IrGe (Pnma): calculated and measured properties

Volume. Calculations give 16.01 Å³/atom with PET-OMat (a learned potential that was trained on PBE), at its own relaxed structure and not DFT's, 15.45 Å³/atom with r²SCAN+rVV10, 16.38 Å³/atom with optB88-vdW, 15.65 Å³/atom with r²SCAN, 14.73 Å³/atom with HSE06+D3, 15.15 Å³/atom with LDA, 16.14 Å³/atom with rev-vdW-DF2, 16.33 Å³/atom with B3LYP, 15.36 Å³/atom with PBE0, 15.38 Å³/atom with HSE06, 15.43 Å³/atom with PBEsol, 15.53 Å³/atom with OFR2, 16.03 Å³/atom with PBE and 15.86 Å³/atom with SevenNet-0 (machine-learned potential). Measurements give 15.37 Å³/atom (diffraction).

Superconducting temperature. Calculations give 4.7 K with r²SCAN, by Allen and Dynes formula, 4.1 K with r²SCAN, 4.1 K with PBEsol with spin–orbit coupling, by Allen and Dynes formula, 4.1 K with isotropic Eliashberg theory in r²SCAN, 4.3 K with Eliashberg theory (on r²SCAN's linear response, with PBEsol's spin-orbit correction), by isotropic Eliashberg theory, 4.5 K with anisotropic Eliashberg theory in r²SCAN, 3.5 K with PBEsol with spin–orbit coupling, 3.9 K with PBEsol with spin–orbit coupling, by McMillan's formula and 4.5 K with r²SCAN, by McMillan's formula. Measurements give 4.7 K (B13, MnP type).

Debye temperature. Calculations give 290.8 K with MACE-MPA-0 (machine-learned potential), 283.6 K with PBEsol, 262.6 K with vdW-DF2, 297.2 K with r²SCAN, 273.9 K with HSE06 and 283.1 K with PET-OMAD-S (machine-learned potential). In the lab it is 160 K (polycrystal, calorimetric, T^3 term of normal-state low-temperature heat capacity).

Electron-phonon coupling. Calculations give 0.8 with PBEsol with spin–orbit coupling, 0.82 with Eliashberg theory (on r²SCAN's linear response, with PBEsol's spin-orbit correction), 0.83 with linear response in r²SCAN and 0.82 with r²SCAN. Measurements give 0.78 (polycrystal, by McMillan's formula, McMillan formula from measured Tc and calorimetric Debye temperature).

Formation energy. Calculations give -0.315 eV/atom with RPA@r²SCAN, -0.289 eV/atom with revPBE, -0.299 eV/atom with PBE, -0.308 eV/atom with r²SCAN+SOC, -0.469 eV/atom with PBE0, -0.449 eV/atom with HSE06, -0.27 eV/atom with BEEF-vdW, with its ensemble's spread, -0.331 eV/atom with PBEsol, -0.283 eV/atom with optB88-vdW, -0.311 eV/atom with r²SCAN, corrected for spin-orbit coupling, -0.284 eV/atom with rev-vdW-DF2, -0.335 eV/atom with r²SCAN, -0.333 eV/atom with PET-MAD (a learned potential that was trained on r²SCAN), at its own relaxed structure and not DFT's and -0.333 eV/atom with LDA. Measurements give -66.21 kJ/mol, or -0.3431 eV/atom (formation enthalpy, direct synthesis calorimetry) and -66.2 kJ/mol, or -0.343 eV per atom (formation enthalpy, by direct synthesis calorimetry).

Band gap. Calculations give 0.00 eV with SOGGA, 0.00 eV with HSE06, 0.00 eV with MVS, 0.00 eV with AM05, 0.00 eV with PBEsol, 0.00 eV with r²SCAN+rVV10, 0.00 eV with HSE03, 0.00 eV with LDA, 0.00 eV with rMS-RPBEl, 0.00 eV with r²SCAN+D3(BJ), 0.00 eV with MGGAC, 0.00 eV with vdW-DF2, 0.00 eV with PBE and 0.00 eV with r²SCAN. In the lab it is 0 eV (a metal, no gap).